compound & space group & system & functional & remark & result & measured \\
\hline
PdCo3Ge2Si2 & Pm & - & DFT (PBEsol) & - & DOS near EF (about ±0.2 eV) 0.403 states/eV per atom & - \\
TiTaW2Co12 & Amm2 & +1.5% biaxial strain in the (001) plane & EAM (force field) & - & average volume per atom 12.6 Å^3/atom & - \\
tetragonal perovskite barium titanate & - & +1.6% (100) biaxial strain & PBE+U & - & lowest optical phonon frequency at Γ (imaginary shown as negative) -106.7 1/cm & - \\
ZnGe2ZrO5 & P3m1 & - & rev-vdW-DF2 & - & average volume per atom 15.2 Å^3/atom & - \\
TaTeSe & - & free-standing 2D crystal & HSE06 hybrid DFT & doubtful: this k-mesh is coarse for a metal & workfunction 5.21 eV & - \\
WNi2Al & Fm-3m & - & DFT-LDA & - & formation energy -0.18 eV atom⁻¹ & - \\
CuSbSe2 (copper antimony diselenide) & P21/m & - & PBE+D3(BJ) & - & average volume per atom 22.6 Å^3/atom & - \\
θ-alumina & C2/m & - & DFT (PBEsol) & - & average volume per atom 9.4 Å^3/atom & volume 9.37 Å³/atom (diffraction) \\